Calculated properties

| Compound | Symmetry | System | lab value | Method | Remark | Result |
|---|---|---|---|---|---|---|
| K3RbBr4 | Cmmm | - | - | SCAN+rVV10 | doubtful: it includes the strain energy of another functional's geometry | heat of formation -2.11 eV atom⁻¹ |
| K2AuCuS2 | C2/m | - | - | DFT-PBEsol | - | lowest zone-center optical phonon frequency (negative if imaginary) 36.42 cm⁻¹; orientationally averaged electronic relative permittivity εr,∞ 5.194; polarization-averaged long-wavelength refractive index 2.279 |
| VN2F4 | #2 | - | - | rVV10 | - | heat of formation -2.06 eV atom⁻¹ |
| ordered In0.25Al0.25Ga0.5Te0.25Se0.75 | #8 | - | - | PET-OMat-S+D3(BJ) (machine-learned potential) | - | modulus of rigidity (Hill average) 12.92 GPa; E_Hill 32.76 GPa; max. Γ phonon freq. (computed cell) 366.9 cm⁻¹; E_mix (ref. InGa3TeSe3 and InAl3TeSe3, both Cm) -3.744 meV/atom; Voigt-Reuss-Hill Poisson ratio ν_VRH 0.268 |
| KZn2BO3Cl2 | R32 | +0.75% biaxial strain in the (0001) plane | unstrained KZn2BO3Cl2 (R32): optical gap = 6.39 eV (UV absorption) | r2SCAN+D4 | - | calculated electronic band gap 4.30 eV |
| ordered Zn0.5Hg0.5Se0.5S0.25Te0.25 | #6 | - | - | DFT-r2SCAN | - | V/N 26.4 A^3/atom |
| ZnTiIrGa | #216 | - | - | TM | - | heat of formation -0.55 eV atom⁻¹ |
| MgVN2 | R-3m | - | - | RPA@r2SCAN | - | heat of formation -1.02 eV atom⁻¹ |
| Cs2MgH4 | #139 | -0.8% uniaxial strain along [100] | - | DFT-r2SCAN | without LO-TO splitting | top zone-centre optical mode 1049 cm⁻¹ |
| AlSiS | R-3m | +0.75% biaxial strain in the (0001) plane | - | HSE06+D3(BJ) | - | calculated electronic band gap 1.70 eV |
| PtPdNi4 | #216 | on the lattice of MnPdNi4 | - | mBEEF | - | net spin moment 0.54 μ_B/atom |
| Mg2ZrO4 | #55 | - | - | vdW-DF-cx | - | conduction-band effective mass 1.19 mₑ |